First-principles data

Ru4Si3Ge (space group R3) | GGA-PBEsol (remark: without LO-TO splitting) | highest Γ-point phonon frequency: 437 1/cm
Nb2MoRu4Ag (space group P4/mmm) | r²SCAN (remark: doubtful) | lattice parameter c: 6.417 Å
Mo$_{4}$AlRuN$_{2}$ (space group P-6m2) | r²SCAN | cell parameter a: 2.825 Å | lattice parameter c: 14.59 Å | density: 8.886 g/cm^3 | mean NN distance: 2.308 Å | smallest first-neighbour distance of nitrogen: 2.144 Å | longest N–X distance (X = first-shell neighbor): 2.187 Å
ScMn2Al5 (space group I4/mmm), +0.8% biaxial strain in the (001) plane | GGA-PBEsol | volume: 15 Å³/atom
wurtzite aluminum phosphide (space group P6$_{3}$mc), under biaxial strain of -0.75% in the (0001) plane | DFT-LDA | hole effective mass m$_{h}$* harmonically averaged over directions: 0.440 m₀ | strain energy: 1.521 meV/atom | mean in-plane stress σ$_{∥}$ (positive = tensile): -1.544 GPa
PdCu$_{2}$Ag (space group P4/mmm) | DFT-LDA | volume: 13 Å³/atom
CO14 (space group R-3m) | r²SCAN-L (remark: doubtful) | hole effective mass m$_{h}$* harmonically averaged over directions: 8.601 m₀
Nb$_{5}$Mo$_{3}$ (space group P4/mmm), under 5 GPa | r²SCAN | cell parameter a: 3.209 Å | lattice parameter c: 12.91 Å | density: 9.400 g/cm^3 | mean NN distance: 2.756 Å | smallest first-neighbour distance of niobium: 2.748 Å | longest Nb–X distance (X = first-shell neighbor): 3.297 Å
V$_{2}$Se (space group P4/nmm), under uniaxial strain of +1.6% in the [001] direction | r²SCAN+D3(BJ) | mean density of states in a window of roughly ±0.2 eV centred on E$_{F}$: 0.771 states/eV per atom | strain energy: 1.084 meV/atom | uniaxial tensile stress (negative in compression): 1.235 GPa
UAuSb$_{2}$ (space group P4/nmm) | rVV10 | magnetic moment per atom: 0.0 μB per atom [measured: saturation moment per atom 0.2 μB (1.9 K, spontaneous magnetization)]
Rb2SiH6 (space group Fm-3m) | GGA-PBEsol | theoretical min. direct gap: 2.422 eV
ordered CdS$_{0.6}$Se$_{0.4}$ (space group Immm), strained +0.75% in shear between [001] and [100] | PET-OMat-S (machine-learned potential) | strain energy: 0.145 meV/atom | shear stress: 0.266 GPa
strontium scandate (SrSc$_{2}$O$_{4}$) (space group C2/m) | DFT-LDA (remark: doubtful) | hole effective mass m$_{h}$* harmonically averaged over directions: 3.073 m₀
Rb$_{2}$GeSe$_{2}$O$_{8}$ (space group R-3m) | GW (G0W0 from HSE06) | theoretical min. direct gap: 6.007 eV
Rb$_{4}$ZnCdPbSn (space group Cm) | AM05 (remark: doubtful: it includes the strain energy of another functional's geometry) | formation enthalpy: -0.1 eV atom⁻¹
PbGe$_{2}$H$_{6}$ (space group C2/m) | r²SCAN (remark: doubtful: the gap is so narrow that the bands may be inverted) | electron effective mass: 0.19 m₀